- HfZrGe₂O₈ [#82]: MACE-MPA-0 (machine-learned potential) bulk modulus 210 GPa
- GaAlBN₃ [#8]: DFT (LDA) (remark: doubtful: it includes the strain energy of another functional's geometry) energy of formation -0.82 eV per atom
- CaZn₃S₄ [#156]: HSE06@PBE calculated band gap 3.13 eV
- spinel CuGa₂O₄ [#227]: DFT-r2SCAN volume 10.3 Å³ per atom
- In₂PAs [#216]: MACE-MPA-0 (machine-learned potential) bulk modulus 60 GPa
- MgSnZn₂O₄ [#12], at 12 GPa: DFT-PBE calculated smallest direct gap 1.214 eV
- InAlSb₂ [#115], +1% biaxial strain in the (110) plane: DFT-PBEsol lattice constant a 4.486 Å, lattice constant c 6.386 Å, density 4.979 g/cm³, mean distance to the nearest neighbour 2.725 Å, shortest distance from In to its first shell of neighbours 2.814 Å, longest distance from In to its first shell of neighbours 2.814 Å
- PtReS3Se [P3m1]: DFT (LDA) net moment 0.00 μB per atom
- MgZn₂O₃ [#9], -4.5% uniaxial strain along [001]: DFT-PBEsol hole mass (harmonic mean over directions) 0.757 m_e, energy relative to the unstrained cell 8.736 meV/atom, uniaxial stress, positive in tension -4.931 GPa
- zincblende CdS: DFT (LDA) energy of formation -0.69 eV per atom [experiment: formation enthalpy -148 kJ/mol (give or take 0.022, at 298 K, by oxide melt solution calorimetry)]
- InSbAlAs₃ [#44], on the lattice of InGaAlAs3: DFT-PBEsol density of states within about 0.2 eV of the Fermi level 0.376 states/eV per atom
- Li₂AgAs [#63]: MACE-MPA-0 (machine-learned potential) volume 18.1 Å³ per atom
- Mg₂Pb₂TeSe₃ [#160]: DFT-PBEsol energy of formation -0.62 eV per atom
- W₂Ni₂CS [#31]: SevenNet-0 (machine-learned potential) energy of formation 0.12 eV per atom
- In₂AlSb₂As [#156]: DFT-r2SCAN (remark: without LO-TO splitting) top optical phonon 349 cm⁻¹
- TiMo₂PtS₈ [#156], -2% biaxial strain in the (0001) plane: PBE+D3(BJ) volume 17.2 Å³ per atom
- Na₄AgCl₅ [#71], -1.5% uniaxial strain along [010]: GLLB-SC mean electron mass 0.64 electron masses
- wurtzite InP [P63mc], +4.5% uniaxial strain along [0001], other dimensions held: PBE0 calculated smallest direct gap 1.505 eV [experiment: InP (P63mc): band gap 1.42 eV (nanostructure, 300 K, photoluminescence)]
- AlB2-type TiB2 [P6/mmm]: DFT-PBE bulk modulus 253 GPa [experiment: bulk modulus 244 GPa]
- CuTiO₂ [#166], +3% biaxial strain in the (0001) plane: DFT-PBEsol volume 11.4 Å³ per atom
- Ba₃CdP₂O [#123]: SevenNet-l3i5 (machine-learned potential) (remark: without LO-TO splitting) top optical phonon 289 cm⁻¹
- La₂PbS₄ [#122], -1.5% uniaxial strain along [110]: PET-MAD-S 1.6+D3(BJ) (machine-learned potential) energy relative to the unstrained cell 0.845 meV/atom, uniaxial stress, positive in tension -0.834 GPa
- SiGe [Imm2], -0.8% uniaxial strain along [100]: PW91 mean electron mass 0.25 electron masses
- MgZn₄S₅ [#160]: DFT-PBEsol hole mass (harmonic mean over directions) 0.463 m_e